Simulation summary

ordered AlP0.5As0.5 [R3m, #160], +3.6% equibiaxial strain in (0001) | GLLB-SC | calculated energy band gap 2.33 eV
Ta4AlSiC2 [Pm, #6], at p = 20 GPa | CHGNet 0.3.0 (machine-learned potential) | volume 12.9 Å³ per atom
InGa2Al3N6 [P3m1, #156], uniaxial strain ∥ [0001]: -1% | PBEsol | CBM effective mass 0.25 m_0
TiTaNbCo9 [P4mm, #99] | SevenNet-0 (machine-learned potential) | volume 11.9 Å³ per atom
Rb2GeSe3 [C2/m, #12], uniaxial strain ∥ [001]: -2.4% | PBEsol | volume 33.2 Å³ per atom; vs expt.: unstrained Rb2GeSe3 (C2/m): volume 33.99 Å³/atom (diffraction)
Ca4Al2TaNbO12 [I4/mmm, #139] | MACE-MPA-0 (machine-learned potential) | lowest q = 0 optical phonon frequency ν_opt (minus sign if imaginary) -219.1 1/cm
Pt8Bi2Te [P4/mmm, #123] | LDA (VWN) | calculated energy band gap 0.00 eV
TaSiAs [P4/nmm, #129], +1% biaxial strain in (001), no Poisson relaxation | PBE | density of states within about 0.2 eV of the Fermi energy 0.269 states/eV per atom
In3GaN4 [P3m1] | HSE06 | calculated direct band gap 0.839 eV
SnZrO3 [P4mm, #99] | PBE | CBM effective mass 0.34 m_0
Cd2Zn3S3Se2 [R3m, #160] | PBEsol | volume 22.7 Å³ per atom
Ca3NP [Pm-3m, #221] | PBEsol | mass per unit volume 2.694 g/cm³ | average distance from each atom to its closest neighbor 2.528 angstrom | lattice parameter a 4.670 angstrom | average distance from the P site to its 12 nearest neighbors 3.302 angstrom; vs expt.: a = 4.73 Å (diffraction)
CrTiCN [R3m] | PET-OMat-S (machine-learned potential) (remark: not the ground state) | elastic modulus C44 81.43 GPa | Poisson's ratio (Voigt–Reuss–Hill average) 0.293 | polycrystalline longitudinal elastic wave velocity vl 7.965 km/s | aggregate shear-wave velocity VS 4.312 km/s | ΘD (elastic) 678.8 K
MoGeSi [I4mm, #107], -0.75% equibiaxial strain in (001) | PET-OMat-S (machine-learned potential) | E_strain 2.059 meV per atom | mean biaxial stress (tension positive) -3.073 GPa
Ti2YScO6 [P3m1, #156], at p = 3 GPa | SCAN | density of states within about 0.2 eV of the Fermi energy 0.369 states/eV per atom | spin polarisation of the electronic states near the Fermi level 100 % | highest spin moment of any atom 0.951 μB
paraguanajuatite (bismuth selenide) | GFN1-xTB (tight binding) (remark: without LO-TO splitting) | highest optical phonon frequency at Γ 208 1/cm; vs expt.: highest zone-centre phonon 174.5 cm⁻¹ (single crystal, Raman scattering)
Hf2ZrNbN4 [Pmm2, #25] | PBEsol | calculated energy band gap 0.00 eV
IrCo4Al7 [Pmmm, #47], +1% equibiaxial strain in (001) | PET-OMat-S (machine-learned potential) | volume 15.1 Å³ per atom
Li2MgSb2O7 [I4/mmm], at 3 GPa | PET-OMAD-S+D3(BJ) (machine-learned potential) | volume 10.9 Å³ per atom
zinc silicon nitride [R3m, #160], +1.5% equibiaxial strain in (0001) | PBEsol | volume 10.7 Å³ per atom
Zn7S6Se [Imm2, #44] | mBJ | directionally averaged hole effective mass (harmonic mean) 0.619 m_0
Nb2TiWO8 [Cm, #8], at p = 9 GPa | r2SCAN (remark: doubtful: the cells may differ in a second way, such as a distortion that only some of them made, so their differences needn't come from the stated change) | lattice parameter a 12.25 angstrom | b-axis lattice constant 3.954 angstrom | length of lattice vector c 6.263 angstrom | mass per unit volume 6.260 g/cm³ | average distance from each atom to its closest neighbor 1.898 angstrom | d_min(W–first shell) 1.893 angstrom
Cs4CdNi3F12 [R-3m, #166], +3.6% equibiaxial strain in (0001) | PBEsol | calculated energy band gap 1.02 eV
HgZn3Te4 [Amm2] | LDA | calculated energy band gap 0.66 eV